Computed values

crystal & space group & case & theory & result & lab value \\
\hline
K$_3$BrCl$_2$ & P-3m1 & - & r²SCAN & hole polaron level above the VBM 2.67 eV; E$_{ST}$(h⁺) 0.901 eV & - \\
rock-salt chromium nitride & - & - & r2SCAN+rVV10 & highest magnetic moment on any atom 2.31 μ_B; magnetization 0.00 T; energy change from FM to the most stable non-FM ordering -258 meV per magnetic atom & ordered moment = 2.4 μB (for Cr, in the orthorhombic phase below the Néel point, by neutron diffraction) \\
FeZrSi$_2$ & Cmce & - & r²SCAN & G 105 GPa; Young's modulus 251 GPa & - \\
Ti$_4$ScN$_5$ & Immm & $\mathrm{V_{N}}^{×}$ & r²SCAN & total magnetic moment change ΔM upon vacancy formation 0.00 μ_B & - \\